First-principles data

| Compound | Symmetry | Case | experimental value | Theory | Calculated smallest valence-to-conduction band gap at the same k-point [eV] |
|---|---|---|---|---|---|
| hexagonal H$_{3}$O$_{3}$Y | - | (0001) facet, film 5.2 angstroms in thickness | - | HSE06 | 5.385 |
| Pb$_{2}$Se$_{3}$Tl$_{2}$ | C2/m | - | - | r2SCAN | 1.099 |
| Mg$_{3}$N$_{3}$W | Cmcm | (001) facet, film 4.4 angstroms in thickness | - | r2SCAN+D3(BJ)-ATM+SOC | 0.399 |
| C$_{6}$FeN$_{6}$Sn$_{2}$ | P$\bar{3}$ | ultrathin sheet, 2-layer slab | - | rVV10 | 3.337 |
| PS$_{2}$SeZn | C2/m | ultrathin sheet, number of layers: 1 | - | r2SCAN+D4 | 2.613 |
| epsilon-InSe | - | ultrathin sheet, 3-layer slab | InSe (P-6m2): optical gap = 1.9 eV (film, 2 layers, 300 K, photoluminescence) | HSE06@PBE | 1.472 |
| CdHg$_{4}$S$_{2}$Se$_{3}$ | Imm2 | (100) facet, film 8.5 angstroms in thickness | - | r2SCAN | 0.962 |
| As$_{2}$In$_{5}$N$_{2}$Sb | Cm | (010) facet, film 4.0 angstroms in thickness | - | HSE06 | 2.175 |
| ScAgP2Se6 | P-31c | - | - | HSE06+D3 | 2.634 |
| MgSnZn2O4 | Cm | (010) surface, 6.7 Å film | - | SG4 | 2.249 |
| InSb3S2Te4 | P1 | sheet, 2 layers | - | r2SCAN+D3(BJ) | 0.871 |
| SnPtS2Se2 | Cm | - | - | HSE06+D3 | 1.892 |